First-principles data

Formula & Symmetry & System & measured & Theory & Remark & Result \\
\hline
AlNbO4 & Pnc2 & - & - & PBEsol & - & formation energy -2.9 eV/atom \\
Ca2ScO3 & Immm & - & - & PBEsol & - & density of states within about 0.2 eV of the Fermi energy 0.261 states/eV per atom; arithmetic mean of the Voigt and Reuss shear moduli 95.47 GPa; E$_{VRH}$ 232.7 GPa; free-carrier plasma energy averaged over all directions 4.350 eV; direction-averaged ρλ 15.48 10⁻¹⁶ Ω m²; ν$_{H}$ 0.219 \\
rhombohedral perovskite potassium niobate & - & applied [11-20]–[1-100] shear of +4.5% & unstrained KNbO3 (perovskite, Amm2): static permittivity 700 (298 K) & r2SCAN+D3(BJ)-ATM & - & total (electronic + ionic) dielectric constant 63 \\
tetragonal La$_{6}$MnZnN$_{2}$ & I4/mmm & -1.2% (110) biaxial strain & - & PBEsol & - & V/N 23 Å³ per atom \\
cubic Ni$_{4}$Sn$_{5}$Ge$_{3}$ & P-43m & under uniaxial strain of +2.4% in the [001] direction & - & r²SCAN & - & V/N 19 Å³ per atom \\
monoclinic Nb$_{6}$AlIn$_{2}$C$_{3}$ & Cm & - & - & PET-MAD-S 1.6 (machine-learned potential) & - & arithmetic mean of the Voigt and Reuss shear moduli 86.86 GPa; E$_{VRH}$ 218.3 GPa; largest normal-mode wavenumber at the simulation cell's Brillouin-zone center 602.5 cm^-1; enthalpy of mixing ΔH$_{mix}$ from the R3m end members Nb$_{2}$InC and Nb$_{2}$AlC 4.814 meV/atom; ν$_{H}$ 0.257; longitudinal wave velocity of the polycrystalline aggregate 5.881 km/s \\
tetragonal Sc$_{2}$TaNbGe$_{2}$ & P-4m2 & - & - & PBEsol & - & bulk resistivity × MFP, c direction 11.17 10⁻¹⁶ Ω m² \\
wurtzite InP & P63mc & -1.6% biaxial strain in the (11-20) plane & unstrained InP (F-43m): volume 25.27 Å³/atom (diffraction) & Vashishta (force field) & - & V/N 25 Å³ per atom \\
LuTaS4 & C2/c & +1.5% uniaxial strain along [001], other dimensions held & - & optB88-vdW & - & energy relative to the unstrained structure 1.269 meV/atom; uniaxial stress (+ tensile, − compressive) 2.328 GPa \\
tetragonal AgHg$_{2}$ScSe$_{4}$ & I-42m & - & - & PBEsol & - & V/N 28 Å³ per atom \\
PtAgBi2 & P-3m1 & - & - & r²SCAN & - & a-axis length 4.455 Å; unit cell dimension c 5.716 Å; density ρ 12.18 g/cm³; average nearest-neighbour interatomic distance 2.851 Å; average distance from Pt to its 8 nearest neighbors 2.851 Å \\
cubic Sr$_{6}$AlFeO$_{2}$ & Fm-3m & - & - & r²SCAN & doubtful: the run may have ended in a false, metastable or unconverged electronic or spin state; without LO-TO splitting & highest Γ-point phonon frequency 236 cm^-1 \\
rhombohedral Cd$_{3}$ZnTe$_{4}$ & R3m & - & - & PBEsol & - & V/N 33 Å³ per atom \\
Y2In2GaN5 & R-3m & - & - & HISS & - & frequency of the lowest Γ-point optical mode (negative values denote imaginary frequencies) 50.26 cm^-1 \\
orthorhombic TeO$_{2}$ (tellurium dioxide) & Pmc2$_{1}$ & - & TeO2 (P43212): highest zone-centre phonon 786 cm⁻¹ (single crystal, 85 K, Raman scattering) & PET-OMat-S+D3(BJ) (machine-learned potential) & without LO-TO splitting & highest Γ-point phonon frequency 752 cm^-1 \\
trigonal W$_{2}$Mo$_{2}$S$_{7}$Se & P3m1 & -0.75% (0001) biaxial strain & - & PBEsol+DMFT & - & largest long-lived d-shell local moment in the paramagnetic state 0.000 μB; largest instantaneous d-shell magnetic moment 1.733 μB \\
Mg2SSe & I-42d & - & - & PET-OMAD-S (machine-learned potential) & - & c$_{44}$ 21.26 GPa; ν$_{H}$ 0.370; longitudinal wave velocity of the polycrystalline aggregate 5.023 km/s; polycrystalline shear wave velocity 2.283 km/s; θ$_{D}$ from elastic constants 264.6 K \\
rhombohedral NaSr$_{2}$O$_{6}$I & R-3 & - & - & SevenNet-l3i5+D3(BJ) (machine-learned potential) & doubtful: the cell is unstable against strain in DFT & incompressibility 79 GPa \\
orthorhombic Nb$_{3}$V$_{2}$ & Fmmm & - & - & HSE06 & doubtful: it relaxed to a cell whose proportions differ from the given one's by over 8% & V/N 16 Å³ per atom \\
CdI2-type silicon disulfide & P-3m1 & - & - & HSE06 & - & computed E$_{g}$^dir 2.896 eV \\
AgSrCO₃F & P-6m2, No. 187 & - & - & r²SCAN & - & V/N 15 Å³ per atom \\
monoclinic RuAsTe & P2$_{1}$/c & - & - & PET-MAD-S 1.6 (machine-learned potential) & - & V/N 20 Å³ per atom \\
tetragonal W$_{2}$NiSi & P4/mmm & - & - & PBEsol & without LO-TO splitting & highest Γ-point phonon frequency 352 cm^-1 \\
tetragonal BeZn$_{2}$ & I4/mmm & - & - & PET-OMat-S (machine-learned potential) & - & incompressibility 84 GPa \\